Computed values

B1 ThAs
functional: r²SCAN+rVV10
volume: 27 Å³/atom
measured: volume = 26.62 Å³/atom (diffraction)

hexagonal SrLa₂Au₃Si₃ (space group P6̄m2, #187)
functional: DFT (PBE)
volume: 24 Å³/atom

Ba2P7I (space group P21/m)
functional: r²SCAN+rVV10
volume: 29 Å³/atom

YbPt (space group Pm-3m)
functional: r²SCAN+rVV10
volume: 20 Å³/atom
measured: YbPt (Pnma): volume = 20.63 Å³/atom (diffraction)

cubic LuRuGa₃ (space group Pm3̄m, #221)
functional: DFT (r2SCAN)
volume: 17 Å³/atom

monoclinic HgFe₁₂O₁₃Cl₁₂ (space group P2₁/m, #11)
functional: r²SCAN+U+rVV10
volume: 19 Å³/atom

monoclinic SrCeTa₂O₈ (space group C2, #5)
functional: DFT (r2SCAN)
volume: 13 Å³/atom

monoclinic CsTlF₂ (space group P2₁/m, #11)
functional: DFT (r2SCAN)
volume: 25 Å³/atom

SrNiF6 (space group R-3m)
functional: DFT (r2SCAN)
volume: 12 Å³/atom
measured: volume = 12.02 Å³/atom (diffraction)

tetragonal Gd₂Cu₃ (space group I4/mmm, #139)
functional: DFT (r2SCAN)
volume: 19 Å³/atom

Ag2IBr (space group R-3m)
functional: r²SCAN+rVV10
volume: 26 Å³/atom

tetragonal SrCl₂ (space group P4̄2₁m, #113)
functional: r²SCAN+rVV10
volume: 28 Å³/atom
measured: SrCl2 (Fm-3m): volume = 28.23 Å³/atom (diffraction)

chalcopyrite AgAlTe₂
functional: r²SCAN+rVV10
volume: 30 Å³/atom
measured: volume = 29.31 Å³/atom (diffraction)

NaSb(BO3)2 (space group R-3)
functional: DFT (r2SCAN)
volume: 11 Å³/atom

rock-salt BaTe
functional: r²SCAN+rVV10
volume: 43 Å³/atom
measured: volume = 42.62 Å³/atom (diffraction)

rhombohedral Na₃ScBr₆ (space group R3, #146)
functional: r²SCAN+rVV10
volume: 28 Å³/atom
measured: Na3ScBr6 (P-31c): volume = 29.78 Å³/atom (diffraction)

monoclinic Ta₂N₃F (space group C2/m, #12)
functional: DFT (r2SCAN)
volume: 14 Å³/atom

VNi2Pd4Pt3 (space group P2/m)
functional: DFT (r2SCAN)
volume: 14 Å³/atom

ThCr2Si2-type BaCu₂S₂
functional: DFT (r2SCAN)
volume: 19 Å³/atom
measured: BaCu2S2 (Pnma): volume = 19.51 Å³/atom (diffraction)

trigonal Na₂PbCl₆ (space group P3̄1m, #162)
functional: r²SCAN+rVV10
volume: 25 Å³/atom

orthorhombic Ni₂RuZnGa₂ (space group Amm2, #38)
functional: DFT (r2SCAN)
volume: 12 Å³/atom

orthorhombic La₃Ni₄ (space group Immm, #71)
functional: DFT (r2SCAN)
volume: 21 Å³/atom

monoclinic ZrSnO₄ (space group P2/c, #13)
functional: r²SCAN+rVV10
volume: 12 Å³/atom

tetragonal PrOs₄B₄ (space group P4₂/n, #86)
functional: DFT (r2SCAN)
volume: 13 Å³/atom

rhombohedral Tl₂Mg₂Te₃ (space group R3̄m, #166)
functional: r²SCAN+rVV10
volume: 30 Å³/atom

monoclinic ordered Ge₀.₆Si₀.₄Te (space group Cm, #8)
functional: r²SCAN+D4
volume: 27 Å³/atom

tetragonal NdNi₂Sn₂ (space group P4/nmm, #129)
functional: DFT (r2SCAN)
volume: 20 Å³/atom
measured: NdNi2Sn2 (I4/mmm): volume = 19.69 Å³/atom (diffraction)

tetragonal CuGaSiTe₄ (space group I4̄, #82)
functional: r²SCAN+rVV10
volume: 29 Å³/atom

antiperovskite La₃SnC
functional: DFT (r2SCAN)
volume: 29 Å³/atom

rhombohedral Na₂GeTeO₆ (space group R3, #146)
functional: DFT (r2SCAN)
volume: 12 Å³/atom
measured: Na2GeTeO6 (P-31c): volume = 11.96 Å³/atom (diffraction)

orthorhombic InO(OH) (space group Pmn2₁, #31)
functional: DFT (r2SCAN)
volume: 10 Å³/atom
measured: volume = 9.80 Å³/atom (diffraction)

Cs₃Bi₂Br₉ perovskite
functional: r²SCAN+rVV10
volume: 38 Å³/atom
measured: volume = 38.79 Å³/atom (diffraction)